Within r2SCAN+rVV10, Fm-3m Pd(100) on I-42d CaGeN2(001) (remark: this method failed a lab check: work of separation) is found to have an ideal work of separation of 2.67 J/m².
Within r2SCAN+rVV10 with HSE06 band edges, indium(III) selenide (101̄0) [P6₁] with a Pd₂B (110) [Pnnm] overlayer (remark: this method failed a lab check: a barrier's change between two metals on one substrate) is found to have an E_c − E_F at the interface of 0.753 eV and an E_F − E_v at the interface of 1.11 eV.
Within r2SCAN+rVV10 with HSE06 band edges, Ga₂AsP (100) [P4̄m2] [zincblende (110)] with a tantalum (110) [Im3̄m] overlayer (remark: this method failed a lab check: a barrier's change between two metals on one substrate) is found to have an E_c − E_F at the interface of 0.978 eV and an E_F − E_v at the interface of 0.782 eV.
a film of LaRu₂ (110) [Fd3̄m] on magnesium titanate (011̄2) [R3̄] was studied in r2SCAN+rVV10, where its minimum interfacial distance equals 1.98 Å and its interfacial dipole energy equals 0.261 eV.
a film of rhodium (100) [Fm3̄m] on carbon (100) [Fd3̄m], fit 2 was studied in r2SCAN+rVV10, where its minimum interfacial distance equals 2.00 Å and its interfacial dipole energy equals -0.157 eV.
Within r2SCAN+rVV10, a film of nickel antimonide (101̄0) [P6₃/mmc] on zinc germanium nitride (010) [Pna2₁] is found to have a minimum interfacial distance of 2.11 Å and an interfacial dipole energy of -0.371 eV.
calcium fluoride (111) [Fm3̄m] on top of silica (101) [I4̄2d], fit 2 was studied in r2SCAN+rVV10 with HSE06 band edges, where its valence-band offset (CaF₂ minus SiO₂) equals -0.381 eV and its conduction-band offset (CaF₂ minus SiO₂) equals 1.28 eV.
molybdenum disulfide (0001) [P6₃/mmc] with an YNi₂ (111) [Fd3̄m] overlayer was studied in r2SCAN+rVV10 with HSE06 band edges (remark: this method failed a lab check: a barrier's change between two metals on one substrate), where its E_c − E_F at the interface equals 0.566 eV and its E_F − E_v at the interface equals 0.880 eV.
Within r2SCAN, TaTc in Pm-3m is found to have a formation energy of -0.6 eV/atom.
Within r2SCAN, arsenopyrite-type FeAsTe is found to have a mass density of 7.98 g cm⁻³, an energy relative to competing phases of -4 meV/atom and a cohesive energy of the solid of 3.38 eV/atom. As measured, it has a density of 7.98 g/cm³ (arsenopyrite type, 298 K, X-ray density).
SiO₂/HfO₂ (amorphous, dipole layer: Ba oxide) was studied in r2SCAN (remark: a learned potential made the glass), where its gate threshold voltage shift equals -1.33 V and its added stack thickness Δt equals 3.11 Å.
Within r2SCAN+rVV10, a film of SrSn (111) [Cmcm] on strontium sulfide (100) [Fm3̄m] is found to have a minimum interfacial distance of 2.90 Å and an interfacial dipole energy of 1.10 eV.
Within r2SCAN, alpha-strontium disilicide is found to have a formation energy of -0.4 eV/atom. In the lab, SrSi2 (I41/amd) shows a formation enthalpy of -120.9 kJ/mol (298 K, Knudsen effusion mass spectrometry and weight loss).
Fm-3m LiF(100) on P63mc CdS(10-10) was studied in r2SCAN+rVV10 with HSE06 band edges, where its valence-band offset (LiF minus CdS) equals -3.65 eV and its conduction-band offset (LiF minus CdS) equals 6.00 eV.
amorphous P0.5Y0.5O1.45N0.36 on 4H-SiC was studied in r2SCAN with hybrid band edges (remark: a learned potential made the glass), where its hole tunneling barrier equals 1.06 eV.
Bi₂Se₃O₁₀ (110) [C2/c] with a titanium disilicide (111) [Fddd] overlayer was studied in r2SCAN+rVV10 with HSE06 band edges (remark: this method failed a lab check: a barrier's change between two metals on one substrate), where its E_c − E_F at the interface equals 1.32 eV and its E_F − E_v at the interface equals 3.37 eV.
a film of YGe₃ (010) [Cmcm] on palladium (100) [Fm3̄m], fit 3 was studied in r2SCAN+rVV10, where its ideal work of separation equals 4.26 J/m², its minimum interfacial distance equals 2.38 Å and its CPD equals -0.203 eV.
Within r2SCAN, NbTaMgBa₃O₉ in P3m1, #156 is found to have an ion-clamped dielectric constant (r²SCAN) of 4.37.
magnesium fluoride (100) [P4₂/mnm] with a niobium nitride (100) [Fm3̄m] overlayer was studied in r2SCAN+rVV10 with HSE06 band edges (remark: this method failed a lab check: a barrier's change between two metals on one substrate), where its E_c − E_F at the interface equals 1.96 eV and its E_F − E_v at the interface equals 7.67 eV.
the tungsten ditelluride/molybdenum ditelluride vdW heterojunction was studied in HSE06 with r2SCAN's spin-orbit shift, where its calculated bandgap of MoTe₂ equals 1.37 eV and its calculated bandgap of WTe₂ equals 1.14 eV.
a film of lanthanum aluminate (101̄4) [R3̄c] on InGaSb₂ (100) [P4̄m2] [zincblende (110)] was studied in r2SCAN+rVV10, where its ideal work of separation equals 0.751 J/m², its minimum interfacial distance equals 1.93 Å and its interfacial dipole energy equals -1.01 eV.
Within r2SCAN+rVV10, Fm-3m PtIn2(110) on Cc Cu2SiS3(010), fit 2 is found to have a minimum interfacial distance of 2.37 Å and an interfacial dipole energy of -0.491 eV.
Within r2SCAN+rVV10 with HSE06 band edges, C2/m As2Te3(100) on I4/m Ba2CaWO6(101) is found to have a valence-band offset (As₂Te₃ minus Ba₂CaWO₆) of 0.951 eV and a conduction-band offset (As₂Te₃ minus Ba₂CaWO₆) of -2.63 eV.
Within r2SCAN+rVV10, a film of lanthanum phosphide (100) [Fm3̄m] on gallium arsenide (110) [F4̄3m] is found to have an ideal work of separation of 0.630 J/m², a minimum interfacial distance of 2.38 Å and an interfacial dipole energy of -0.758 eV.
Within r2SCAN, Ta₃TiC₄ in Pm3̄m, #221 is found to have a volume of 11 Å^3/atom.
Fm-3m Pt(111) on P21/m TaSe3(10-2), fit 4 was studied in r2SCAN+rVV10, where its ideal work of separation equals 1.29 J/m², its minimum interfacial distance equals 2.36 Å and its CPD equals 0.487 eV.
Within r2SCAN+rVV10, a film of Ag₂BaSnSe₄ (001) [I222] on silica (101̄1) [P3₂21], fit 2 is found to have a minimum interfacial distance of 2.22 Å.
BiGa₈As₇ in F4̄3m, #216 was studied in r2SCAN, where its compression modulus equals 67 GPa.
Within r2SCAN+rVV10 with HSE06 band edges, P-3m1 Nd2O2S(0001) on P63/mmc WSe2(0001) (remark: 4f levels left out) is found to have a valence-band offset (Nd₂O₂S minus WSe₂) of -0.803 eV and a conduction-band offset (Nd₂O₂S minus WSe₂) of 1.67 eV.
Within r2SCAN+rVV10, a film of gadolinium titanate (110) [Fd3̄m] on Cu₂SiS₃ (010) [Cc] is found to have an ideal work of separation of 0.968 J/m², a minimum interfacial distance of 1.63 Å and an interfacial dipole energy of -1.74 eV.
Within r2SCAN, Zr₄N₃ in C2/m, #12 is found to have a volume of 14 Å^3/atom.
a film of selenium (101̄0) [P3₁21] on calcium fluoride (111) [Fm3̄m] was studied in r2SCAN+rVV10, where its ideal work of separation equals 0.248 J/m², its minimum interfacial distance equals 2.90 Å and its interfacial dipole energy equals -0.184 eV.